compound & symmetry & experiment & theory & result \\
\hline
CoNi14In7 & Amm2, #38 & - & r²SCAN & net magnetic moment μ 0.0 μ_B/atom \\
CeRu2P2 & I4/mmm & - & r²SCAN & bulk modulus K 139 GPa \\
CdPdCl4 & P-421m & - & r2SCAN+rVV10 & net magnetic moment μ 0.0 μ_B/atom \\
YCdGa & P63mc & - & DFT-LDA & ρ 7.18 g/cm3; density of states at the Fermi level 0.15 per eV per atom \\
Cs2SrMgBi2 & Pmc21, #26 & - & r2SCAN with spin-orbit coupling & VB-edge spin splitting Δv from r2SCAN 9 meV; αR (VBM, r2SCAN) 0.50 eV Å; fraction of the valence-band-edge spin texture along a single axis (r2SCAN) 100 %; overall weight of one spin axis in the VB-edge spin texture with the r2SCAN meta-GGA 99 %; CB-edge spin splitting Δc from r2SCAN 15 meV \\
CsCu3TiS4 & P2, #3 & - & HSE & calculated direct gap Eg^dir 2.77 eV \\
potassium beryllium phosphate & Pna21, #33 & - & DD-RSH-CAM & calculated smallest vertical gap relative to the band gap Eg, both from DD-RSH-CAM 0.00 eV \\
L21 CeCu2In & - & - & GGA-PBE & ρ 8.22 g/cm3; E_compound − E_competing phases 3 meV per atom; atomisation energy per atom 3.68 eV/atom; density of states at the Fermi level 1.26 per eV per atom \\
Cs3CoFeO5 & Pm, #6 & - & r2SCAN+U & cell volume per atom 22 Å^3/atom \\
CsKAu3As2 & P-3m1 & - & r2SCAN+rVV10 & cell volume per atom 32 Å^3/atom \\
Li14Si3O13 & C2 & - & DD-r2SCANH & offset of the lowest direct gap above the band gap computed with DD-r²SCANH 0.01 eV \\
potassium bismuth sulfide & I41/amd, #141 & KBiS2 (alloy, Fm-3m): band gap = 1.23 eV (diffuse reflectance) & HSE06+D3 & calculated direct gap Eg^dir 1.49 eV; ρ 5.17 g/cm3; E_compound − E_competing phases 117 meV per atom \\
ScFeCo2 & Fm-3m, #225 & - & r²SCAN & net magnetic moment μ 1.3 μ_B/atom \\
NSe2Br3 & P21/m, #11 & - & r2SCAN+D4 & net magnetic moment μ 0.0 μ_B/atom \\
CaIrCd2 & Cmcm, #63 & - & r²SCAN & bulk modulus K 71 GPa \\
calcium ferrite & Cmc21, #36 & - & HSE & cell volume per atom 13 Å^3/atom \\